Simulation summary

| Formula | Symmetry | Case | experimental value | Theory | Result |
|---|---|---|---|---|---|
| Mn-Ru-Al-Ga compound Mn2RuAl2Ga | I4mm | - | - | PBEsol | density of states within about 0.4 eV of the Fermi energy 0.769 states/eV per atom; DOS spin polarization near EF -54.60 %; highest Gamma-point phonon wavenumber of the calculated cell 351.8 1/cm; maximum local spin moment 2.131 μ_B |
| Ni-Pt-Au compound NiPtAu2 | P2/m | - | - | HSE06 | density of states within about 0.4 eV of the Fermi energy 0.297 states/eV per atom; DOS spin polarization near EF -13.61 %; maximum local spin moment 1.036 μ_B; formation energy referenced to the R-3m phases of PtAu and NiAu -57.70 meV/atom |
| Nb-Ag-Au compound NbAg3Au | Cm | - | - | PBEsol | density of states within about 0.4 eV of the Fermi energy 0.787 states/eV per atom; GH 38.83 GPa; Hill-averaged Young's modulus 107.4 GPa; highest Gamma-point phonon wavenumber of the calculated cell 188.1 1/cm; formation energy referenced to the I4/m phases of NbAu4 and NbAg4 -34.13 meV/atom; Hill-averaged Poisson ratio 0.383 |
| Pt4S2Se5Te | P3m1 | under biaxial strain of +1% in the (0001) plane | - | LDA | density of states within about 0.4 eV of the Fermi energy 0.296 states/eV per atom |
| Y-Ag compound Y2Ag3 | I4/mmm | - | - | r2SCAN | density of states within about 0.4 eV of the Fermi energy 0.591 states/eV per atom; highest Gamma-point phonon wavenumber of the calculated cell 162.4 1/cm |
| Nb2VMn3 | P4/mmm | - | - | AM05 | density of states within about 0.4 eV of the Fermi energy 0.582 states/eV per atom |
| Co-Ni compound Co4Ni | I4/m | - | - | r2SCAN+rVV10 | density of states within about 0.4 eV of the Fermi energy 0.891 states/eV per atom; DOS spin polarization near EF -71.28 %; maximum local spin moment 1.943 μ_B |
| AlB2-type manganese diboride | - | under +2.25% shear between [0001] and [11-20] | unstrained MnB2 (P6/mmm): ordered moment = 2.6 μB (powder, for Mn, neutron diffraction) | optB88-vdW | density of states within about 0.4 eV of the Fermi energy 0.283 states/eV per atom; maximum local spin moment 2.275 μ_B; strain energy per atom 1.499 meV/atom; stress in shear 2.787 GPa |